[DFT-PBE] SnSi3Ge4 (Amm2), -2% biaxial strain in the (010) plane: theoretical bandgap = 0.0 eV
[DFT (LDA)] hexagonal BrGa₂N (P6̄m2): theoretical bandgap = 0.6 eV
[DFT-PBEsol] orthorhombic PtSn₄ (Ccce), ε_biax = +0.75% in the (001) plane: theoretical bandgap = 0.0 eV; vs experiment: unstrained PtSn4 (orthorhombic PtSn4 type, Ccce): band gap 0 eV (metallic, no gap)
[DFT-PBEsol] FeCoPtNi (Pmm2), +0.8% uniaxial strain along [010]: theoretical bandgap = 0.0 eV
[DFT-PBE] Rb3NbSe4 (I-42m): theoretical bandgap = 2.0 eV
[DFT (LDA)] monoclinic BrNi₃PSb₂ (C2), under uniaxial strain of +1.5% in the [100] direction: theoretical bandgap = 0.0 eV
[HSE06@PBE] SSeW, 2D sheet: theoretical bandgap = 2.4 eV
[DFT-PBEsol] monoclinic AuCuHf₄ (C2/m), ε_biax = -2% in the (001) plane: theoretical bandgap = 0.0 eV
[DFT-PBE] orthorhombic HfMoP₂ (Imm2), under uniaxial strain of -3.6% in the [100] direction, other dimensions fixed: theoretical bandgap = 0.0 eV
[revPBE+D3(BJ)] ordered In₀.₇₅Ga₀.₂₅Se₀.₇₅S₀.₂₅, 2D sheet, in-plane strain: +2.4%, biaxial: theoretical bandgap = 1.5 eV
[DFT-PBEsol] monoclinic C₃Hf₄N₃Ti₂ (Pm): theoretical bandgap = 0.0 eV
[WC] ScSnSbS4, sheet: theoretical bandgap = 1.0 eV
[PW91+SOC] tetragonal ordered ZnS₀.₅Se₀.₅ (P4̄m2), ε_biax = -2.4% in the (001) plane, all other strains zero: theoretical bandgap = 1.7 eV
[DFT-PBE] Nb3MoO8 (C222), +1.5% uniaxial strain along [001]: theoretical bandgap = 0.0 eV
[DFT-PBEsol] delta-NW, under uniaxial strain of -1.6% in the [11̄00] direction: theoretical bandgap = 0.0 eV
[DFT (LDA)] Pb6S3Se2Te (P2/m): theoretical bandgap = 0.0 eV